Calculated properties

Task: estimate the rVV10 result for Ga$_3$I$_4$InTe$_4$ (P1, No. 1).
Answer: mass per unit volume 5.062 g/cm³, mean nearest-neighbour distance 2.657 Å, cell parameter a 8.125 Å, unit-cell parameter b 8.246 Å, unit-cell edge length c 8.515 Å and average bond length from In to its 4 closest atoms 2.845 Å

Task: estimate the DFT (PBEsol) result for Br$_5$CdClKSb (P1, No. 1).
Answer: ΔH$_f$ -1.12 eV per atom

Task: estimate the HSE06 hybrid DFT result for CuAg3 (Pm-3m).
Answer: density of states within about 0.2 eV of the Fermi energy 0.209 states/eV per atom

Q: What does r2SCAN meta-GGA give for Cd$_2$HgTe$_6$Zn$_3$ (P3m1, No. 156) (remark: without LO-TO splitting)?
A: The highest optical phonon frequency at Γ is 191 cm-1.

Task: estimate the vdW-DF-cx result for SrC$_2$ (strontium carbide) (P4$_2$/mnm, No. 136).
Answer: volume per atom 20.3 Å³/atom
Experiment gives SrC2 (I4/mmm) a volume of 19.09 Å³/atom (diffraction).

Q: What does HSE06 hybrid DFT give for O$_6$SSiSr (P312, No. 149) (remark: doubtful: it includes the strain energy of another functional's geometry)?
A: The ΔH$_f$ is -2.08 eV per atom.

Task: estimate the r2SCAN meta-GGA result for OsO2 (P42/mnm) (+3.6% shear strain between [110] and [001]).
Answer: density of states within about 0.2 eV of the Fermi energy 0.406 states/eV per atom, direction-averaged Drude plasma frequency 3.430 eV, ρ$_{0λ}$ averaged over transport directions 16.77 10⁻¹⁶ Ω m², elastic strain energy 5.005 meV atom⁻¹ and σ$_{shear}$ 4.172 GPa

Task: estimate the DFT (PBEsol) result for CuHfIrSc (F-43m, No. 216) (remark: without LO-TO splitting).
Answer: highest optical phonon frequency at Γ 239 cm-1